Task: estimate the r2SCAN+rVV10 result for the band of the antisymmetric N-H stretch of weakly hydrogen-bonded NH2 bonded to Ga (6 modes per cell) on GaN(10-10) slab with a single H adsorbed on every top-layer N and a single NH2 on every top-layer Ga (supercell cross-section 1.0 nm²) (remark: not checked against measurements).
Answer: IR intensity per cell with the field normal to the surface 0.1 km/mol

Task: estimate the optB86b-vdW on r2SCAN geometries result for W impurity in TaN (P-6m2) (rich limits from the elemental reference phases or the onset of spontaneous vacancy formation, neglecting secondary compound phases) (remark: the same calculation in r2SCAN missed its lab check).
Answer: equilibrium activation energy for diffusion by the Ta vacancy mechanism, relative to its most stable site (Ta-rich limit) 7.24 eV and equilibrium E_a for Ta-vacancy-assisted diffusion from the ground-state site, N-rich 4.57 eV

Task: estimate the ωB97M-V//r2SCAN+rVV10 result for EtOH adsorbed on hydroxylated wurtzite ZnO(0001), with 5.6 bridging OH per nm² (coverage 0.92 per nm², reacted: split into C2H5O (on Zn) and H (on O), 1 O-H bond opened) (remark: not checked against measurements; the slab has an unscreened polarization field; other products may be lower).
Answer: reactive adsorption energy from the gas (negative if exothermic) -1.26 eV

Q: What does ωB97M-V/SMD//B3LYP-D4 give for the Si-Ge oxidation reaction of SiH2(OH)-Ge(GeH3)3 (a molecular model of SiGe) with aqueous peroxyacetic acid (stepwise oxidative pathway, 1 M etchant, 3 added explicit waters) (remark: this method missed its lab check; ωB97M-V's barriers for Ge and SiGe are far above those from measured etch rates)?
A: The effective activation Gibbs energy at 25 °C (maximum rise above the lowest preceding minimum, reactants included) is 73.6 kJ mol⁻¹, the log10(k_Eyring/s⁻¹) per bond at 25 °C with 1 mol/L etchant is -0.1 and the base-10 logarithm of the second-order rate constant per bond in L/(mol·s) from the Eyring equation at 25 °C and infinite dilution is -0.1.

Task: estimate the binary-encounter-Bethe (BEB) theory on Hartree-Fock orbitals with an ωB97M-V threshold result for gaseous Ge(NH2)3 (name: triamidogermanium) (remark: not checked against measurements).
Answer: total electron-impact ionization cross section Q_ion(50 eV) 10.4 Å², total electron-impact ionization cross section Q_ion(70 eV) 11.0 Å², total electron-impact ionization cross section Q_ion(100 eV) 10.7 Å², total electron-impact ionization cross section Q_ion(200 eV) 8.50 Å², total electron-impact ionization cross section Q_ion(500 eV) 4.98 Å² and total electron-impact ionization cross section Q_ion(1000 eV) 3.02 Å²

Q: What does r2SCAN with semicore states give for an In atom (bonded to 5 O at 2.03 to 2.29 Å) in low-density amorphous InGaZnO4 (5.24 g/cm³) (undefected host, quenched structure no. 1) (remark: such values missed their lab check, which had only other elements; a learned potential made the glass)?
A: The C_Q(¹¹⁵In) is -243 MHz.

Task: estimate the rev-vdW-DF2 result for Ni_Si in CoSi(100) (Co/Si-terminated, site depth 3.0 Å).
Answer: Ni height above the topmost atoms of the clean surface -2.99 angstrom, Ni offset from the lattice site 0.02 angstrom, Ni–Co NN distance 2.41 angstrom, Ni–Si NN distance 2.57 angstrom, atoms-in-molecules (AIM) charge of nickel -0.09 e and maximum host-atom displacement 0.18 angstrom

Q: What does RPBE ΔSCF on r2SCAN+rVV10 geometries give for a C atom (in C8H10O2Ru; bonded to 3 C and Ru; one of 2 alike) of the adsorbed product of the step Ru(dmbd)(CO)3 → Ru(dmbd)(CO)2* + CO* (dmbd = 2,3-dimethylbutadiene) on pristine tantalum (110) substrate (coverage = 0.81/nm2) (remark: not checked against measurements; the product may have lower forms; a charge-transfer final state, so the main line may lie higher)?
A: The core-level C 1s binding-energy shift (relative to C bonded to 3 C and Ru in gaseous Ru(dmbd)(CO)3, after adding the adsorbate-free surface's work function) is -1.47 eV.

Task: estimate the r2SCAN with semicore states result for an O atom (bonded to 3 In and 1 Ga at 1.90 to 2.41 Å) in non-crystalline In–Ga–Zn oxide with [In]:[Ga]:[Zn] = 5:1:6 (undefected host, quenched structure no. 3) (remark: such values missed their lab check; a learned potential made the glass).
Answer: NQCC C_Q for ¹⁷O 2.73 MHz

Task: estimate the B3LYP-D4/C-PCM result for the second intermediate in the aqueous cleavage of the Si-O bond of SiF3-OB(OH)3⁻ (a cluster model of borosilicate glass) by water (3 further explicit waters, in pure water, associative path; at this point: adduct).
Answer: Si–O distance to the leaving group 1.646 angstrom

Q: What does transition-state theory on rev-vdW-DF2//r2SCAN+rVV10 give for Si2Cl6 adsorbed on a full inhibitor layer of (dimethylamino)trimethylsilane (bound by SiMe3(NMe2) → SiC5H14N* + ½ H2; 2.0 per nm²), less one molecule per cell, on clean (110) surface of tungsten (1.48 nm² supercell, gas pressure 10 Pa) (remark: not checked against measurements; its electronic state is in doubt; with estimated vibrations)?
A: The log10(equilibrium coverage) of the molecularly adsorbed species at 400 °C, as a fraction of sites and with reactions neglected is -7.9.

Q: What does PBE0-D3(BJ)//ωB97X-D3(BJ) give for the Ir(CO)⁺ + Br + 2e⁻ channel in electron ionization of gaseous IrBr(CO) (remark: not checked against measurements)?
A: The 0 K thermochemical limit for the reaction is 11.55 eV.

Task: estimate the scalar-relativistic ωB97M-V result for a pair of neutral Si and Cr atoms in vacuum (lowest-energy state found, zero impact parameter, as a function of c.m. collision energy) (remark: not checked against measurements).
Answer: minimum interatomic separation R_min in a collision at 1000 eV 0.443 angstrom and minimum interatomic separation R_min in a collision at 3000 eV 0.2915 angstrom

Q: What does r2SCAN + harmonic transition-state theory give for interstitial hydrogen (H_i) diffusion in NbC (Fm-3m) (ignoring quantum-mechanical tunneling) (remark: not checked against measurements; the barrier differs much at the rougher settings that chose the path; most of the impurity would be trapped at vacancies, so a measured diffusivity would be lower)?
A: The diffusion coefficient ratio D(²H)/D(¹H) at 100 °C is 0.29, the diffusion coefficient ratio D(²H)/D(¹H) at 400 °C is 0.49 and the diffusion coefficient ratio D(²H)/D(¹H) at 800 °C is 0.60.

Q: What does HSE06 ΔSCF on r2SCAN+rVV10 geometries give for a C atom (bonded to 3 H and C; one of 2 alike) of intact adsorbed AlMe2(OiPr) on low-cristobalite SiO2 (101) facet carrying trimethylsilyloxy groups at 2.4/nm² and OH at 2.4/nm² (coverage = 0.61/nm2) (remark: its lab check passed, but had no case like this; one of several forms of this termination)?
A: The BE(C 1s) relative to E_vac of the surface prior to adsorption (single-line experimental calibration) is 288.97 eV.

Task: estimate the rev-vdW-DF2 result for the reaction SiBrCl3* → SiBrCl2* + Cl* on Si-terminated tetragonal WSi2(112) (remark: a lower path, on which other bonds change too, may exist).
Answer: length of the breaking Si-Cl bond in the transition state 2.59 angstrom, magnitude of the imaginary frequency at the transition state in the rigid-slab approximation 121 cm⁻¹, q_Bader(ads) at the TS -0.64 e and ZPE difference between transition state and initial state -0.05 eV

Task: estimate the DFT-r2SCAN result for CrB-type VB (Cmcm).
Answer: cell parameter a 3.0302 angstrom, lattice parameter b 8.0028 angstrom and length of lattice vector c 2.9571 angstrom
In the lab, it shows a = 3.06, b = 8.048, c = 2.972 Å (on the paper's own axes).

Q: What does PBEsol ΔSCF on HSE06 geometries give for a P atom (bonded to 4 In at 2.52 to 2.65 Å; 2.0 Å into the InP from the interface) in a stack of Al2O3 on In-terminated InP(001) (remark: atoms' shifts narrowly missed their lab check; one small model of the interface)?
A: The P 2p binding energy shift relative to the average inside the InP layer is -0.09 eV, the initial-state P 2p binding-energy shift with respect to the average line position in the InP interior is -0.13 eV and the P 2p binding-energy shift due to final-state effects (reference: average line inside the InP) is 0.04 eV.

Q: What does RPBE//r2SCAN+rVV10 give for copper (110) surface, bare before adsorption, with 2.8 × 10¹⁴ H atoms/cm² adsorbed (0.72 nm^2 surface supercell) (remark: r2SCAN+rVV10 missed its lab check on level shifts)?
A: The E_vac − E_F is 4.28 eV and the Δφ vs. the unmodified surface is -0.02 eV.

Task: estimate the binary-encounter-Bethe (BEB) theory on Hartree-Fock orbitals with an ωB97M-V threshold result for gaseous SnCl3(NCO) (name: trichloro(isocyanato)tin) (remark: not checked against measurements).
Answer: total electron-impact ionization cross section Q_ion(100 eV) 14.9 Å², total electron-impact ionization cross section Q_ion(200 eV) 11.9 Å², total electron-impact ionization cross section Q_ion(500 eV) 7.02 Å² and total electron-impact ionization cross section Q_ion(1000 eV) 4.26 Å²

Q: What does DFT-r2SCAN give for Au (Fm-3m) (tensile loading in the [100] direction, uniaxial stress state)?
A: The small-strain Young's modulus is 29.4 GPa.

Task: estimate the rev-vdW-DF2 result for SiClOH* → SiOH* + Cl* on the Si-terminated Mo3Si(110) surface.
Answer: length of the breaking Si-Cl bond in the transition state 2.99 angstrom, magnitude of the imaginary frequency at the transition state in the rigid-slab approximation 133 cm⁻¹, q_Bader(ads) at the TS -0.47 e and ZPE difference between transition state and initial state -0.04 eV

Q: What does DFT-r2SCAN give for a Zn atom (bonded to 4 O; 3.43 Å from the defect) at an O vacancy (charge 0; the missing O was bonded to 2 In, 1 Ga and 1 Zn; nearest metals Ga at 1.7 Å, In at 2.1 Å, In at 2.4 Å, Zn at 2.7 Å and Zn at 2.9 Å) in amorphous In-Ga-Zn oxide (In:Ga:Zn = 2:1:3) (remark: not checked against measurements; a learned potential made the glass; it may ionize in a larger cell; with the core hole its sign may differ)?
A: The initial-state Zn 1s binding energy relative to the average for zinc in the defect-free film is 0.05 eV and the Zn 1s binding energy shift in the initial-state approximation, relative to the same atom without the defect is 0.03 eV.

Task: estimate the r2SCAN+rVV10 result for P42/nmc-phase ZrO2 with 6.25% Y and 3.12% Ce cation substitution, compensated by vacancies on 1.56% of the O sites (fully relaxed Zr29Y2CeO63 supercell, one special quasi-random structure).
Answer: ECN of O 3.4 and mean bond distance of O to its bonded neighbours 2.171 angstrom